Computed values

## LuNiO₃ (lutetium nickelate) (space group R3)
r2SCAN+U results
volume: 10.6 Å³ per atom
experiment: LuNiO3 (P21/c): volume = 10.31 Å³/atom (diffraction)

## Cs3 Li1 Pb5 (space group I4mm)
DFT (r2SCAN) results
volume: 47.5 Å³ per atom

## Eu2 Ir3 Pt1 Si4 (space group P4̄m2)
DFT (PBE) results
ρ: 11.38 g/cm^3
E_hull (compound itself excluded from the hull): 25 meV/atom
energy of cohesion: 5.92 eV atom⁻¹
D(E_F): 0.58 per eV per atom

## A-type europium sesquioxide, U: 5, valence: 3
r2SCAN+U, with Eu³⁺ and U = 5 eV results
E_g (r2SCAN+U, 4f electrons included): 1.92 eV

## KTaO₃ (potassium tantalum oxide) (space group Pm3̄m)
an optimally tuned hybrid (PBE-based) results
tuned percentage of short-range HF exchange: 24.2 %
mean-square spread of the Wannier orbital chosen for optimal tuning: 1.21 Å²

## Fe2TiGa (space group Fm-3m)
DFT (r2SCAN) results
ρ: 7.19 g/cm^3
E_hull (compound itself excluded from the hull): 103 meV/atom
energy of cohesion: 4.40 eV atom⁻¹
D(E_F): 1.41 per eV per atom

## C1 Mn2 O4 (space group Cc)
r2SCAN+U results
ρ: 3.65 g/cm^3
E_hull (compound itself excluded from the hull): 103 meV/atom

## Ni2 Zn3 Zr1 (space group P6/mmm)
DFT (r2SCAN) results
bulk modulus K: 142 GPa

## Cl1 Cr1 Ni1 S2 (space group Pnma)
DFT (r2SCAN) results
magnetic moment: 0.20 Bohr magnetons per atom

## SrPd2Sn2 (space group P4/nmm)
DFT (r2SCAN) results
magnetic moment: 0.00 Bohr magnetons per atom

## rhombohedral BaBiO3 (space group R-3)
r2SCANh results
volume: 16.4 Å³ per atom
experiment: volume = 16.52 Å³/atom (diffraction)

## berlinite-type gallium(III) phosphate
hybrid DFT (HSE06) results
volume: 13.3 Å³ per atom
experiment: volume = 12.74 Å³/atom (293 K, diffraction)

## Re1 Sc1 Zn1 (space group Cmcm)
DFT (r2SCAN) results
volume: 16.7 Å³ per atom

## KCr(C₂O₄)₂·2H₂O (space group C2/m)
r2SCAN+U results
remark: the magnetic order is undecided
magnetic moment: 0.15 Bohr magnetons per atom

## WRh3 (space group P63/mmc)
DFT (PBE) results
magnetic moment: 0.00 Bohr magnetons per atom

## Li7Ag5S6 (space group C2)
r2SCAN+rVV10 results
magnetic moment: 0.00 Bohr magnetons per atom